Simulation summary

| formula | symmetry | system | measured | theory | remark | result |
|---|---|---|---|---|---|---|
| Al1 Ga1 In2 O6 | P-6m2, no. 187 | ε_[0001] = -0.8%, uniaxial | - | DFT (PBE) | - | lowest optical phonon frequency at Γ (imaginary shown as negative) 86.15 cm^-1; average electronic part of the relative permittivity 4.274; polarization-averaged long-wavelength refractive index 2.067 |
| Al1 As2 In3 N2 | Pm, no. 6 | - | - | DFT (PBEsol) | - | mass per unit volume 6.034 g/cm³; average distance from each atom to its closest neighbor 2.186 Å; unit cell dimension a 5.172 Å; unit cell dimension b 3.652 Å; c 8.004 Å; lattice parameter β (conventional cell) 91.26 ° |
| Tl2NiPbTe4 | I-42m | - | - | PET-OMat-S (machine-learned potential) | without LO-TO splitting | highest Γ-point phonon frequency 213 cm^-1 |
| Al1 O3 Sc1 | I4/mcm, no. 140 | at 6 gigapascals | Al1 O3 Sc1 (Pnma) at ambient pressure: volume = 9.30 Å³/atom (293 K, diffraction) | rigid-ion Morse (force field) | - | volume per atom 9.6 Å³ per atom |